First-principles data

alpha-P4S3 in Pnma was studied in optB86b-vdW, where its enthalpy of formation equals -0.13 eV per atom. When it is measured, the formation enthalpy is -0.331 eV/atom (298 K).

Within PBE0, gadolinium silver germanide (GdAgGe) in No. 189 is found to have an enthalpy of formation of -0.70 eV per atom.

Heusler Cu2MnIn was studied in r2SCAN+rVV10, where its enthalpy of formation equals -0.06 eV per atom.

Within B3LYP, NaCl-type lanthanum phosphide is found to have an enthalpy of formation of -1.87 eV per atom. In the lab, it shows a formation enthalpy of -72.2 kcal/mol, or -1.57 eV/atom (NaCl type).

Within LAK, Pb4V2O4(Se2O5)(SeO3)4 in No. 43 is found to have an enthalpy of formation of -1.44 eV per atom.

CaB4O7 in P21/c was studied in GGA-PBEsol, where its enthalpy of formation equals -2.69 eV per atom. Measurements on it find a formation enthalpy of -3360.3 kJ/mol (single crystal, 298 K).

titanium silicocarbide in No. 194 was studied in HSE06, where its enthalpy of formation equals -0.94 eV per atom.

hexagonal La2O3 in P-3m1 was studied in HSE06, where its enthalpy of formation equals -3.51 eV per atom. Measurements on La2O3 (P-3m1) find a formation enthalpy of -1794.2 kJ/mol (hexagonal).

A15 Cr3Ga was studied in SCAN, where its enthalpy of formation equals 0.01 eV per atom. In the lab, it shows a formation enthalpy of -47.1 kJ/mol (give or take 0.019, by high-temperature direct synthesis calorimetry).

Within r2SCAN+D4, barium indium oxide (BaIn2O4) in No. 14 is found to have an enthalpy of formation of -2.20 eV per atom.

A15 V3Ir in No. 223 was studied in AM05, where its enthalpy of formation equals -0.49 eV per atom.

B1 tantalum monocarbide was studied in rev-vdW-DF2, where its enthalpy of formation equals -0.67 eV per atom. When it is measured, the formation enthalpy is -34 kcal/mol (298 K).

triclinic copper(II) tungstate was studied in B3LYP, where its enthalpy of formation equals -1.81 eV per atom. In the lab, it shows a formation enthalpy of -1.9088 eV/atom (298 K).

Within revPBE, scandium silicide (Sc5Si3) in No. 193 is found to have an enthalpy of formation of -0.75 eV per atom. In the lab, it shows a formation enthalpy of -719.1 kJ/mol (solute-solvent drop calorimetry at 1473 K).

NbCo3 in P63mc was studied in rVV10, where its enthalpy of formation equals -0.12 eV per atom. In experiments on NbCo3 (phase not stated), the formation enthalpy is -14.1 kcal/mol (298 K).

Within OFR2, olivine-type Mg2GeSe4 is found to have an enthalpy of formation of -0.89 eV per atom.